DFT results

When ThNa$_2$Cs$_2$Se$_4$ (C2/m, #12) is calculated with r²SCAN+rVV10, the Se 4p-band center vs. VBM (occupied states) is -0.99 eV.
When Y2CuAu3Ge4 (P-4m2) is calculated with r2SCAN, the Ge 4s PDOS per atom integrated over occupied states is 1.5, the normalized first moment of the occupied Ge 4s projected density of states about E$_F$ is -8.96 eV, the Ge 4p PDOS per atom integrated over occupied states is 3.1 and the normalized first moment of the occupied Ge 4p projected density of states about E$_F$ is -3.77 eV.
When RhNi$_2$Fe (P4/mmm, #123) is calculated with r2SCAN (remark: metallic, and in good metals electrons carry most of the heat), the B/G is 2.11, the longitudinal wave velocity is 6.07 km/s, the transverse sound velocity is 3.27 km/s, the average elastic wave velocity v$_m$ is 3.65 km/s, the Debye temperature is 476 K and the κ$_{min}$ is 1.3 W m-1 K-1.
When Sn$_3$Y (Cmcm, #63) is calculated with r2SCAN, the free-carrier plasma energy without interband screening is 4.77 eV, the lowest bare plasma energy over all polarisations is 3.10 eV, the lowest plasmon energy is 13.97 eV, the localised surface plasmon Q factor (−ε$_1$/ε$_2$) for 633 nm light is 0.39, the total solar absorptance of an opaque surface is 33 % and the fraction of daylight transmitted by a 10-nm-thick film is 21 %.
We ran r²SCAN+rVV10 on Li$_2$CsBr$_3$ (Immm, #71) and found that its n-type DOS effective mass is 0.37 mₑ, its effective conduction band density of states (300 K) is 5.7e+18 cm⁻³, its E$_{CB2}$ − E$_{CB1}$ is 0.84 eV, its effective hole mass is 1.2 mₑ, its valence band DOS mass is 1.3 mₑ and its N$_v$ at room temperature is 3.6e+19 cm⁻³.
We ran r2SCAN on Pd4Ga3 (R-3) and found that its mean atoms-in-molecules (AIM) basin volume for Pd is 16.7 Å3 and its mean atoms-in-molecules (AIM) basin volume for Ga is 12.5 Å3.
When YbSr$_2$SbBr$_3$ (P4/mmm, #123) is calculated with r²SCAN+rVV10, the average electron effective mass is 0.43 mₑ.
When Sn3Ru2 (P-4c2) is measured, the volume is 18.88 Å³/atom (diffraction). When tetragonal Sn$_3$Ru$_2$ is calculated with r2SCAN, the volume per atom is 19.1 A^3/atom.
When BiBa$_6$Te$_2$I$_3$ (C2/m, #12) is calculated with r²SCAN+rVV10, the E$_{form}$ is -1.79 eV per atom.
When Co$_4$Ho$_3$Ge$_{13}$ (Pm$\bar{3}$n, #223) is calculated with r2SCAN, the E$_{form}$ is -0.32 eV per atom.
When C$_{10}$H$_{24}$CdCl$_2$N$_4$S$_2$ (P$\bar{1}$, #2) is calculated with r²SCAN+rVV10, the bulk modulus K is 16 GPa.
When AgIrLa$_2$ (Pnma, #62) is calculated with r2SCAN, the mean Bader effective charge Q$_B$ of La is 1.34 e, the mean Bader effective charge Q$_B$ of Ir is -1.75 e and the mean Bader effective charge Q$_B$ of Ag is -0.94 e.
When C$_5$H$_6$O$_3$ (P2$_1$/c, #14) is calculated with r²SCAN+rVV10, the electron effective mass along b is 4.9 mₑ and the electron effective mass m$_e$* at 2° from c is 27 mₑ.
We ran r2SCAN on NiW$_3$P$_4$ (Pm, #6) and found that its mean atoms-in-molecules (AIM) basin volume for W is 13.6 Å3, its mean atoms-in-molecules (AIM) basin volume for Ni is 10.4 Å3 and its mean atoms-in-molecules (AIM) basin volume for P is 15.3 Å3.
When TaAlMg$_2$N$_4$ (Pmn2$_1$, #31) is calculated with r2SCAN, the n-type DOS effective mass is 1.6 mₑ, the effective conduction band density of states (300 K) is 5.1e+19 cm⁻³, the E$_{CB2}$ − E$_{CB1}$ is 0.08 eV, the effective hole mass is 1.7 mₑ, the valence band DOS mass is 2.7 mₑ and the N$_v$ at room temperature is 1.1e+20 cm⁻³.
We ran r²SCAN+rVV10 on C$_5$H$_{10}$CuO$_6$ (P2$_1$, #4) and found that its band gap pressure coefficient is 16.4 meV/GPa, its theoretical derivative of the band gap with respect to ln V is -0.40 eV, its theoretical dE_g^dir/d ln V is 0.96 eV, its d ln μ/d ln V of the magnetic moment μ is 0.02 and its modulus of hydrostatic compression is 24.4 GPa.